Be3HgTe4 (space group P-43m) by B3PW91 -> calculated lowest direct bandgap 2.147 eV
ordered Ga$_{0.75}$Al$_{0.25}$As (space group P3m1) by HSE06 hybrid DFT -> calculated lowest direct bandgap 1.488 eV [experimental value: Ga0.75Al0.25As (alloy, F-43m): band gap 1.81 eV (film, 300 K, direct, reflectivity)]
CdZn$_3$Hg$_2$S$_5$Se (space group Cm) by TM -> calculated lowest direct bandgap 0.590 eV
Na$_2$HfCl$_4$Br$_2$ (space group I4/m) by HSE06 hybrid DFT -> calculated lowest direct bandgap 4.878 eV
Mg$_3$MoP$_4$ (space group Pmn2$_1$), -1% uniaxial strain along [100] by B1WC -> calculated lowest direct bandgap 1.608 eV
B$_5$N$_2$P$_2$As (space group I$\bar{4}$m2), at 2.5 GPa by B3PW91 -> calculated lowest direct bandgap 1.568 eV
B2 SrO by HSE06 hybrid DFT -> calculated lowest direct bandgap 4.370 eV [experimental value: SrO (Fm-3m): smallest direct gap 5.79 eV (at X, at an unstated temperature, by optical measurements, on a single crystal)]
CuIn$_2$SbSe$_2$ (space group I$\bar{4}$m2), on the lattice of CuIn2AsSe2 by HSE06 hybrid DFT -> calculated lowest direct bandgap 0.431 eV
KSeO$_2$H (space group P2$_1$/m), on the lattice of KSeO2F by r2SCAN meta-GGA -> calculated lowest direct bandgap 3.072 eV
chalcopyrite MgSiN$_2$, at 5 GPa by TASK -> calculated lowest direct bandgap 5.122 eV [experimental value: MgSiN2 (Pna21): smallest direct gap 6.35 eV (film, optical transmittance)]
beta-TaNO by DFT (PBEsol) -> calculated lowest direct bandgap 2.103 eV [experimental value: smallest direct gap 2.67 eV (powder, optical)]
baddeleyite-type TiO$_2$, +3% shear strain between [100] and [010] by HSE06 hybrid DFT -> calculated lowest direct bandgap 3.936 eV [experimental value: unstrained TiO2 (anatase, I41/amd): smallest direct gap 3.5 eV]
MgLaLuSiO$_6$ (space group R3) by DD-r²SCANH -> calculated lowest direct bandgap 8.142 eV
CdBeSe2 (space group Cm) by HSE06 hybrid DFT -> calculated lowest direct bandgap 2.485 eV
CuIn$_2$PSe$_2$ (space group I$\bar{4}$m2) by HSE06 hybrid DFT -> calculated lowest direct bandgap 0.806 eV, hole effective mass (harmonic mean over directions) 0.231 m_e
KTaO$_3$ (space group Pm$\bar{3}$m), +1.2% uniaxial strain along [001] by PBEsol0 -> calculated lowest direct bandgap 4.838 eV [experimental value: unstrained KTaO3 (Pm-3m): smallest direct gap 4.15 eV (295 K, spectroscopic ellipsometry)]
ordered Sc$_{0.5}$In$_{0.25}$Ga$_{0.25}$N (space group P4mm) by HSE06 hybrid DFT -> calculated lowest direct bandgap 1.599 eV
Sn$_3$S$_4$Se$_2$ (space group C2/m) by HSE12 -> calculated lowest direct bandgap 2.078 eV
beta-Ga$_2$O$_3$ (space group C2/m) by r2SCAN meta-GGA -> calculated lowest direct bandgap 2.955 eV [experimental value: smallest direct gap 4.9 eV (β, ARPES)]
KTe (space group Pbam), -2.4% biaxial strain in the (001) plane by HSE06 hybrid DFT -> calculated lowest direct bandgap 1.737 eV
Hf$_2$PtSe$_6$ (space group R$\bar{3}$), on the lattice of Hf2ZrSe6 by HSE06+D3(BJ) -> calculated lowest direct bandgap 1.646 eV
Cu2ZrCl6 (space group R-3) by HSE06+D3 -> calculated lowest direct bandgap 3.180 eV
Pb$_2$CdSnSe$_4$ (space group R3m), +0.8% uniaxial strain along [0001] by HSE06 hybrid DFT -> calculated lowest direct bandgap 0.690 eV, energy relative to the unstrained structure 0.259 meV/atom, σ$_{uniaxial}$ (tensile > 0) 0.394 GPa
PbTi$_2$O$_5$ (space group Pmmn), at 1.5 GPa by TASK -> calculated lowest direct bandgap 3.192 eV
hafnon (HfSiO$_4$), -3% uniaxial strain along [110] by r2SCAN meta-GGA -> calculated lowest direct bandgap 6.331 eV
KCd$_2$InSe$_4$ (space group I$\bar{4}$2m), +1% biaxial strain in the (001) plane by MS0 (remark: doubtful: it relaxed to a cell whose proportions differ from the given one's by over 8%) -> calculated lowest direct bandgap 1.093 eV
Cs$_2$Zn$_2$SnTe$_4$ (space group C2/m) by HSE06 hybrid DFT -> calculated lowest direct bandgap 1.481 eV, hole effective mass (harmonic mean over directions) 0.738 m_e, Voigt–Reuss–Hill shear modulus 12.63 GPa, E$_{Hill}$ 31.55 GPa, ν$_H$ 0.249, longitudinal wave speed c$_L$ in a polycrystal 2.705 km s⁻¹
emplectite CuBiS$_2$, at 4.5 GPa by HSE06 hybrid DFT -> calculated lowest direct bandgap 1.563 eV [experimental value: CuBiS2 (Pnma) at ambient pressure: band gap 1.65 eV]
MgGa$_2$SiN$_4$ (space group I$\bar{4}$2m) by LC-ωPBE -> calculated lowest direct bandgap 9.847 eV
Al$_2$GaP$_3$ (space group R3) by DFT (PBEsol) -> calculated lowest direct bandgap 1.797 eV
Na3HF2 (space group Immm), -0.8% uniaxial strain along [001] by WC -> calculated lowest direct bandgap 5.378 eV
Na2PdO2 (space group Cmc21) by HSE06 hybrid DFT -> calculated lowest direct bandgap 3.880 eV, hole effective mass (harmonic mean over directions) 2.432 m_e